First-principles data

With HSE06+D3(BJ), we obtain for triclinic C14H4Te12 [P-1] (at 3 GPa) (remark: doubtful) a calculated smallest direct gap of 0.674 eV. With DFT-r2SCAN, we obtain for tetragonal AlIn3As2Sb2 [P-4m2] (+2.4% uniaxial strain along [100]) a calculated band gap of 0.18 eV. With DFT-r2SCAN, we obtain for monoclinic Ga3In2P4Sb [Cm] (-1.2% uniaxial strain along [010]) a hole mass (harmonic mean over directions) of 0.168 m_e, an energy relative to the unstrained cell of 1.236 meV/atom and a uniaxial stress, positive in tension of -1.338 GPa. With DFT (LDA), we obtain for tetragonal PbGe9 [I-4m2] (+1% biaxial strain in the (100) plane, other dimensions held) a density of states within about 0.2 eV of the Fermi level of 0.097 states/eV per atom. With DFT-r2SCAN, we obtain for tetragonal CoSmSi [P4/nmm] a density of states within about 0.2 eV of the Fermi level of 1.561 states/eV per atom, a spin polarisation near the Fermi level of 64.83 % and a largest spin moment on one atom of 5.423 μB. Calculations on cubic FeBe5 [F-43m] (no spin) with DFT (LDA) yield a density of states within about 0.4 eV of the Fermi level of 0.679 states/eV per atom. With PET-OMat-S (machine-learned potential), we obtain for cubic PtNiCr6 [Pm-3] a formation energy of 0.04 eV/atom. With GLLB-SC, we obtain for tetragonal Zr4Sr3BaO12 [P-42m] (remark: doubtful) a hole mass (harmonic mean over directions) of 3.713 m_e. Calculations on Mg4ZnS5 [R3m] (+1.5% uniaxial strain along [11-20]) with DFT-r2SCAN yield a hole mass (harmonic mean over directions) of 0.712 m_e, an energy relative to the unstrained cell of 0.957 meV/atom and a uniaxial stress, positive in tension of 0.943 GPa. With DFT-PBEsol, we obtain for cubic InScBr6 [Fm-3m] (remark: doubtful) a hole mass (harmonic mean over directions) of 1.101 m_e. Calculations on cubic Rb2O [Fm-3m] (on the lattice of K2O) with SevenNet-0 (machine-learned potential) yield a bulk modulus of 51 GPa. Calculations on orthorhombic Pt3Mo [Pmmn] with MACE-MPA-0 (machine-learned potential) yield a formation energy of -0.30 eV/atom. With PET-OMat-S (machine-learned potential), we obtain for Fe3As2O8 [P-1] (-2% biaxial strain in the (001) plane) a volume of 13.1 Å³/atom. With PET-OMAD-S (machine-learned potential), we obtain for Cu3Bi [R-3m] an energy relative to the P63/mmc structure of -21.15 meV/atom. Calculations on hexagonal CaAs [P6_3/mmc] (started as wurtzite) with DFT (LDA) yield a volume of 31.0 Å³/atom. As measured, CaAs (P-62m) has a volume of 26.39 Å³/atom (diffraction). With SevenNet-l3i5 (machine-learned potential), we obtain for tetragonal SnGeSe2 [P4/mmm] a bulk modulus of 54 GPa. Calculations on rhombohedral Cu4Zn2Ni [R3m] with DFT-PBEsol yield a density of states within about 0.2 eV of the Fermi level of 0.443 states/eV per atom. Calculations on trigonal Sn3HfS6Se2 [P3m1] with r²SCAN+D3(BJ) yield a volume of 23.7 Å³/atom. Calculations on monoclinic Al2PtPdLa2N2 [P2_1/m] with PET-OMat-S (machine-learned potential) yield a formation energy of -1.18 eV/atom. With DFT-PBEsol, we obtain for trigonal BiAlKH [P3m1] an elastic Debye temperature of 208.0 K. Calculations on orthorhombic LuGe [Cmcm] (on the lattice of YGe) with DFT-HSE06 yield a transverse speed of sound in a polycrystal of 2.276 km/s and an elastic Debye temperature of 264.8 K. Calculations on monoclinic In3PtNi [P2/m] (on the lattice of PtAuIn3) with DFT-r2SCAN yield a mean distance to the nearest neighbour of 2.812 Å and a mean distance from the Ni site to its 10 nearest neighbours of 2.905 Å. With DFT-r2SCAN, we obtain for tetragonal AlNaSi [P4/nmm] a density of states within about 0.2 eV of the Fermi level of 0.104 states/eV per atom. Calculations on monoclinic CaO2 [C2/c] with B3PW91 yield a calculated band gap of 5.58 eV.